First-principles data

Compound & Symmetry & System & experiment & Theory & Remark & Result \\
\hline
Si2CGe & Cm & -1.2% biaxial strain in the (010) plane & - & PET-OMat-S (machine-learned potential) & - & E_strained − E_unstrained 3.562 meV/atom; average in-plane normal stress (+ tensile, − compressive) -3.046 GPa \\
Sn & Fm-3m & +1.2% uniaxial strain along [111] & unstrained Sn (white tin, I41/amd): density = 7.29 g/cm³ (288 K) & DFT-PBEsol & doubtful: the k-mesh, or the interpolation on it, may be too coarse & cell parameter a 4.733 Å; ρ 7.441 g/cm3; average nearest-neighbor distance ⟨dNN⟩ 3.324 Å; minimum first-shell distance around Sn 3.324 Å; largest Sn–ligand distance in the first coordination shell 3.369 Å; mean ε_trans -0.805 % \\
In3GaP4 & Amm2 & +3.38% shear strain between [100] and [010] & In0.75Ga0.25P (P63mc): band gap = 1.6 eV (nanostructure, 10 K, photoluminescence assigned to band-to-band emission) & HSE06@PBE & - & calculated Eg 1.27 eV \\
ordered Ge0.75Si0.25 & R-3m & +1% (0001) biaxial strain & - & Tersoff (force field) & - & volume 22.3 A^3/atom \\
Cu2NiSn & Amm2 & (001) biaxial strain, ε∥ = +2%, ε⊥ = 0 & - & PET-OMat-S (machine-learned potential) & - & E_strained − E_unstrained 9.271 meV/atom; average in-plane normal stress (+ tensile, − compressive) 5.050 GPa \\
Sr3MnV2O9 & P1 & - & - & PBE+U & - & highest spin magnetic moment among all atomic sites 3.020 μB \\
ordered Zr0.4Ti0.6N & R-3m & +1% (0001) biaxial strain & - & DFT-PBE & - & out-of-plane strain ε⊥ for the (0001) orientation -0.768 % \\
ordered PbZr0.5Ti0.5O3 & P4/mmm & - & - & DFT (r2SCAN) & - & hole eff. mass (directional harmonic avg.) 0.472 m₀ \\
Mn6AuZnN2 & P4/mmm & - & - & SevenNet-0 (machine-learned potential) & - & GH 39.76 GPa; Young's modulus (Voigt–Reuss–Hill average) 96.90 GPa; elastic stiffness constant C11 144.7 GPa; elastic stiffness constant C12 23.48 GPa; elastic stiffness constant C13 12.40 GPa; elastic stiffness constant C33 132.1 GPa \\
B2 OsZr & - & - & volume = 17.37 Å³/atom (diffraction) & revPBE & - & volume 17.9 A^3/atom \\
HfCrC & P3m1 & using the HfMoC cell parameters & - & revPBE & - & magnetic moment per atom 0.48 μ_B/atom \\
ordered GaSe0.875S0.125 & P3m1 & at 1 GPa & - & PBE+D3(BJ) & - & hole eff. mass (directional harmonic avg.) 0.205 m₀ \\
Ca2Sb2Te5 & P-3m1 & - & - & PET-OMat-S (machine-learned potential) & doubtful: it includes the strain energy of another functional's geometry & ΔEf -0.76 eV per atom \\
ordered Ga0.5Al1.5O3 & R-3 & R-3 site ordering, fraction of unlike pairs = 12% & - & MACE-MPA-0+D3(BJ) (machine-learned potential) & - & volume 8.9 A^3/atom \\
B2 iron monoaluminide & - & (001) biaxial strain, ε∥ = +2.4%, ε⊥ = 0 & - & CHGNet 0.3.0 (machine-learned potential) & without LO-TO splitting & highest optical phonon frequency at Γ 242 1/cm \\
WTiO4 & Cmmm & uniaxial strain ∥ [100]: +1.5% & - & PET-OMAD-S (machine-learned potential) & - & volume 10.8 A^3/atom \\
CuFeC2O6 & R-3 & - & - & PBEsol+U & - & calculated Eg 0.32 eV \\
W2S3Se & Pmm2 & - & - & PBE+D3(BJ) & - & volume 18.1 A^3/atom \\
ordered Ta0.5Nb0.5C & P-6m2 & - & - & PET-OMat-S (machine-learned potential) & - & wavenumber of the lowest-lying optical phonon at the Brillouin zone centre (negative if imaginary) 68.32 1/cm \\
W2MoS3Se3 & - & 2D form & - & GLLB-SC & - & CBM effective mass 0.41 m₀ \\
LaRu2Cd2B & P4/mmm & +3% (001) biaxial strain & - & DFT-PBEsol & - & calculated Eg 0.00 eV \\
AlPb2NbO6 & Pmm2 & - & - & MACE-MPA-0 (machine-learned potential) & - & volume 13.0 A^3/atom \\
PbGeSe3 & R3m & using the PbSiSe3 cell parameters & - & rev-vdW-DF2 & - & average nearest-neighbor distance ⟨dNN⟩ 2.673 Å; mean bond length between the Ge site and its 6 nearest neighbours 2.603 Å \\
ordered Ba0.5Sr0.5O & R-3m & -3% (0001) biaxial strain & - & DFT-PBE & - & volume 19.0 A^3/atom \\
MgCd2HgTe4 & Pm & -1.5% uniaxial strain along [010] & - & DFT-PBEsol & - & CBM effective mass 0.06 m₀ \\
4H-carborundum & - & at 3 GPa & SiC (4H, P63mc) at ambient pressure: band gap = 3.27 eV (indirect) & HSE06@PBE & - & calculated Eg 3.21 eV \\
NbRh3 & Pm-3m & on the lattice of HfRh3 & - & DFT (r2SCAN) & - & calculated Eg 0.00 eV \\
ordered Sn0.25Ge0.75 & Cm & - & - & DFT-PBEsol & - & volume 25.7 A^3/atom \\
ordered Ta0.5Nb0.5Te2 & - & 2D form & - & PW91 & - & electron work function 4.99 eV \\
GaAlO3 & R3c & - & GaAlO3 (alloy, R-3c): band gap = 6.45 eV (film, XPS energy-loss onset) & HSE06@PBE & - & calculated Eg 5.69 eV \\
ordered W0.75Mo0.25S2 & P-6m2 & +0.75% (0001) biaxial strain & - & PBE+D3(BJ) & - & out-of-plane strain ε⊥ for the (0001) orientation -0.241 % \\
ordered In0.4Ga0.6As & R3m & using the In2Ga3P5 cell parameters & - & DFT-PBEsol & - & average nearest-neighbor distance ⟨dNN⟩ 2.407 Å; mean bond length between the As site and its 4 nearest neighbours 2.435 Å \\